We ran r²SCAN on Hg_Tl in AuCu3-type LaTl₃ (substituted fraction x = 1/24) (remark: doubtful) and found that its DOS within ~0.4 eV of E_F is 0.426 states/eV per atom.

We ran PBEsol on rhombohedral Ag₄AlGa₃O₈ [#166] and found that its elastic stiffness coefficient c44 is 17.11 GPa, its mixing enthalpy with respect to R3̄m AgGaO₂ and R3̄m AgAlO₂ is 4.561 meV per atom and its ν_VRH is 0.352.

Measurements on AuSn (P63/mmc) find a volume of 22.35 Å³/atom (diffraction). When yuanjiangite (AuSn) is calculated with PET-OMAD-S (machine-learned potential), the cell volume per atom is 22.5 Å^3/atom.

Experiment gives SiC (phase not stated) a mean surface energy of 2.8 J/m² (ceramic). When a monoclinic silicon carbide(010) slab [#8] (4.2 Å thin film) is calculated with PET-MAD-S 1.6 (machine-learned potential), the E_surf is 1.47 J/m².

We ran r²SCAN on Ge substituting for Ga in Al3GaO6 [Cm] (1 in 4) and found that its net μ_spin per cell is 1 μ_B and its max. atomic spin moment m_s is 0.210 μ_B.

We ran RPBE on a monoclinic Si₅C₃Ge₂(100) slab [#5] (11.4 Å thin film) and found that its electron affinity χ is 4.03 eV.

We ran PET-OMAD-S (machine-learned potential) on HfZr3Se7S [C2] and found that its transverse sound velocity v_t of the polycrystalline aggregate is 2.428 km s⁻¹ and its Θ_D (elastic) is 274.4 K.

We ran PBE on a trigonal Pb₂SnS₂Se(112̄0) slab [#156] (4.3 Å thin film) and found that its E_surf is 0.14 J/m².

We ran PBE on V_Y⁰ in tetragonal YMgBiSb [#129] (32-site supercell) (remark: doubtful) and found that its DOS within ~0.4 eV of E_F is 0.385 states/eV per atom.

We ran PBEsol on rhombohedral ordered Si₁.₅Ge₁.₅N₄ [#166] and found that its crystal density is 5.412 g/cm³, its average nearest-neighbour interatomic distance is 1.884 Å, its a is 5.633 Å, its unit-cell parameter c is 13.88 Å, its mean nearest-neighbour (NN) distance of silicon for a coordination number of 4 is 1.890 Å and its mean nearest-neighbour (NN) distance of germanium for a coordination number of 4 is 1.905 Å.

We ran LAK on tetragonal K₃NaTa₂Nb₂O₁₂ [#115] (remark: doubtful: it includes the strain energy of another functional's geometry) and found that its mixing enthalpy with respect to Fm3̄m K₂TaNbO₆ and Fm3̄m Na₂TaNbO₆ is -1.713 meV per atom.

When Pt_Ru in tetragonal LaRu₂Al₂B [#123] (substituted fraction x = 1/8) is calculated with PBEsol, the DOS within ~0.4 eV of E_F is 0.398 states/eV per atom.